Computed values

Al$_2$ZnS$_4$ (space group No. 227)
functional: G0W0 with spin-orbit coupling
calculated band gap: 4.0 eV
measured: band gap 3.5 eV (single crystal, 300 K, optical absorption edge)

WAs$_2$Te$_2$ (space group No. 156)
functional: TASK
calculated band gap: 1.2 eV

CoLiCs$_2$H$_6$ (space group No. 164)
functional: HSE06
calculated band gap: 4.5 eV

ReW$_{12}$TaS$_{28}$ (space group No. 6)
functional: HSE06+D3
calculated band gap: 1.5 eV

SnTi$_2$O$_6$ (space group No. 60)
functional: DD-r2SCANH with spin-orbit coupling
calculated band gap: 4.6 eV

zinc-blende SnC
functional: HSE06+D3
calculated band gap: 1.8 eV

Ag$_3$Ba$_6$KTe$_{14}$ (space group No. 193)
functional: HSE06
calculated band gap: 1.5 eV

ZnZrAs$_2$ (space group No. 156)
functional: HSE06
calculated band gap: 0.0 eV

LuNaF$_4$ (space group No. 143)
functional: HSE06
calculated band gap: 9.7 eV

cristobalite-type BPO4 (space group I-4)
functional: HSE06
calculated band gap: 9.6 eV

AcTa2O6 (space group P4/mmm)
functional: r2SCAN+rVV10
calculated band gap: 0.0 eV

Al$_4$MgS$_7$ (space group No. 216)
functional: DD-RSH-CAM
calculated band gap: 3.3 eV

GaMoSi (space group No. 43)
functional: r2SCAN
calculated band gap: 0.0 eV

Cu$_2$Cs$_2$SiTe$_4$ (space group No. 72)
functional: HSE06
calculated band gap: 1.9 eV

K2OsF6 (space group P-3m1)
functional: r2SCAN+rVV10
calculated band gap: 0.7 eV

K$_2$MgFeC$_6$N$_6$ (space group No. 14)
functional: HSE06
calculated band gap: 6.1 eV

Al$_4$Be$_2$Mn (space group No. 63)
functional: r2SCAN
calculated band gap: 0.0 eV

rhombohedral FeTlO2 (space group R3m)
functional: r2SCAN+U
calculated band gap: 0.3 eV

AlGaMgSiN$_4$ (space group No. 7)
functional: HSE06
calculated band gap: 5.1 eV

YTiTaO6 (space group P-3)
functional: r2SCANh
calculated band gap: 4.8 eV

Cu$_3$LiH$_4$ (space group No. 62)
functional: HSE06
calculated band gap: 1.1 eV

cubic NbN
functional: r2SCAN
calculated band gap: 0.0 eV
measured: band gap 0 eV (a metal, no gap)

rhombohedral SbSiTe3 (space group R-3)
functional: HSE06+D3
calculated band gap: 0.7 eV
measured: band gap 0.6 eV (powder, optical absorption edge)

Mn2GaGe2N5 (space group C222)
functional: HSE06
calculated band gap: 2.4 eV

hexagonal Mg2MnC3N6 (space group P6_3/mcm)
functional: HSE06
calculated band gap: 4.3 eV

ThMg4As4 (space group R-3m)
functional: HSE06
calculated band gap: 1.1 eV

Ag$_3$BO$_3$-I
functional: HSE06
calculated band gap: 1.0 eV

IrTiSbO$_6$ (space group No. 102)
functional: HSE06
calculated band gap: 2.1 eV

Cu$_4$SiS$_5$ (space group No. 82)
functional: r2SCAN
calculated band gap: 0.0 eV

Lu$_4$B$_6$O$_{15}$ (space group No. 146)
functional: r2SCAN
calculated band gap: 5.5 eV

TmKSe$_2$ (space group No. 166)
functional: HSE06
remark: 4f levels left out
calculated band gap: 2.8 eV

zircon VScO$_4$
functional: DD-RSH-CAM
calculated band gap: 5.5 eV
measured: optical gap 3.49 eV (77 K, lowest band of the luminescence excitation spectrum)